crystal	symmetry	functional	theoretical VBM–CBM gap [eV]	experimental value
Mg2SnGeN4	Pc	r2SCAN	2.30	-
BeB2C2	Pmmn	HSE06	1.10	-
LiAsSe2	Cc	HSE06	1.12	band gap 1.11 eV (powder)
RbKS	F-43m	HSE06	3.13	-
ScAlO3	Pm-3m	evGW0	3.77	-
Ir2HfIn	I4/mmm	r2SCAN	0.00	-
ordered GeSe0.5S0.5	P21/m	HSE06	1.54	GeSe0.5S0.5 (alloy, Pnma): band gap 1.38 eV (polarised absorption and photoreflectance)
CaMn2SnO6	R3	r2SCAN+U	0.86	-
Bi2MgTiO6	R3	HSE06	4.01	-
Na3Mg2Ga9	Immm	HSE06	0.00	-
AlSiCN	Pmc21	HSE06	3.75	-
KBaBr3	R-3	HSE06	5.72	-
Li4Ca(BO3)2	Pnnm	HSE06	6.68	-
CoC6H2O4N2·4H2O	P-1	r2SCAN+rVV10	1.47	-
SbTeBr	P3m1	G0W0 with spin-orbit coupling	1.20	-
CaSbO2I	Cmcm	r2SCANh	3.64	-